Simulation summary

Formula & Symmetry & System & expt. & Functional & Remark & Calculated min. direct gap [eV] \\
\hline
CHf3O8 & R3m & - & - & r2SCAN+D3(BJ)-ATM & - & 4.006 \\
monoclinic Mo4S3Se4Te & Pm, monoclinic & +1% uniaxial strain along [010] & - & HSE06@PBE & - & 1.590 \\
zinc-blende ZnS & F-43m & +2.25% shear strain between [001] and [110] & unstrained ZnS (zincblende, F-43m): band gap = 3.85 eV (19 K, measured value quoted from literature) & PBE & - & 1.956 \\
Zr3HfSe8 & P-4m2 & - & - & HSE06@PBE & doubtful: the step to a band edge, which was taken from another method's bands, may not hold here & 1.225 \\
trigonal Zn2SSe & P3m1, trigonal & -1.6% biaxial strain in the (0001) plane & - & LDA & - & 1.504 \\
alarsite (aluminum arsenate) & - & on the lattice of AlPO4 & - & HSE06@PBE & - & 6.134 \\
orthorhombic La3NbO7 & Cmcm, orthorhombic & -4.5% uniaxial strain along [100], other dimensions held & - & vdW-DF & - & 2.957 \\
2H-copper aluminum oxide & P63/mmc, hexagonal & -1.2% biaxial strain in the (0001) plane & - & PBE0 & - & 4.727 \\
rhombohedral ScAlN2 & R-3m, rhombohedral & - & - & PBEsol & - & 2.482 \\
monoclinic GaTaAs2I2 & Pm, monoclinic & at 1 GPa & - & r2SCAN & doubtful: the gap is so narrow that the bands may be crossed or inverted & 0.694 \\
hexagonal MgZn3Te4 & P63mc, hexagonal & on the lattice of Zn3CdTe4 & unstrained MgZn3Te4 (alloy, F-43m): band gap = 2.4 eV (UV-vis-NIR transmittance) & PBE & - & 1.461 \\
BaTiO3 & Amm2 & - & BaTiO3 (tetragonal, P4mm): smallest direct gap = 3.13 eV (single crystal, 298 K, from k^2 extrapolation, optical absorption edge) & GLLB-SC & - & 4.444 \\
CdZn2S3 & P3m1 & -3.6% uniaxial strain along [1-100], other dimensions held & - & PBE & - & 1.341 \\
cubic KBaSnNbO6 & F-43m, cubic & - & - & HSE06 & - & 4.759 \\
rhombohedral Al2AsSb & R3m, rhombohedral & - & - & r2SCAN+D3(BJ) & - & 0.911 \\
cubic lead metasilicate & Pm-3m, cubic & - & - & HSE06@PBE & - & 4.275 \\
NaAuC2N2 & R-3 & at 2.5 GPa & - & HSE06 & - & 1.665 \\
orthorhombic Hf3ZrO8 & Amm2, orthorhombic & +1.6% biaxial strain in the (100) plane & - & PBEsol & - & 4.453 \\
tetragonal Li2ZnSnS4 & I-42m, tetragonal & - & Li2ZnSnS4 (Pc): band gap = 2.87 eV (powder, diffuse reflectance) & SCAN & - & 2.109 \\
rhombohedral MgScAlO4 & R3m, rhombohedral & +1.5% biaxial strain in the (0001) plane & - & PBE0 & - & 6.489 \\
germanium selenide & - & atomically thin sheet & - & HSE06@PBE & - & 1.222 \\
monoclinic Ge2Bi2Te5 & Cm, monoclinic & +2% biaxial strain in the (100) plane & - & PW91 & - & 0.312 \\
orthorhombic In4P3As & Amm2, orthorhombic & - & - & HSE06 & - & 0.869 \\
trigonal InAlSbAs & P3m1, trigonal & - & - & PBE0 & - & 0.842 \\
monoclinic zinc tungstate & - & -1.5% uniaxial strain along [100] & - & GLLB-SC & - & 4.762 \\
cubic strontium fluoride & Fm-3m, cubic & at 6 GPa & - & PBE+D4 & - & 7.332 \\
Li2TaNbO6 & R3 & - & - & LDA & - & 3.440 \\
InGaSSe & - & sheet, -1% biaxial strain in its plane & - & r2SCAN & - & 1.793 \\
trigonal PbSi2C3 & P3m1, trigonal & - & - & HSE06@PBE & - & 2.139 \\
h-tungsten trioxide & P6/mmm, hexagonal & at 20 GPa & WO3 (P21/c) at ambient pressure: smallest direct gap = 3.5 eV (direct optical gap, photoelectrochemical) & PBE0@PBE & - & 3.745 \\
rhombohedral Cu3AsSe3 & R3c, rhombohedral & - & - & PBE+U & - & 1.085 \\
MgSiN2 & R3m & - & MgSiN2 (Pna21): smallest direct gap = 6.35 eV (film, optical transmittance) & GW (G₀W₀@PBEsol) & - & 3.010 \\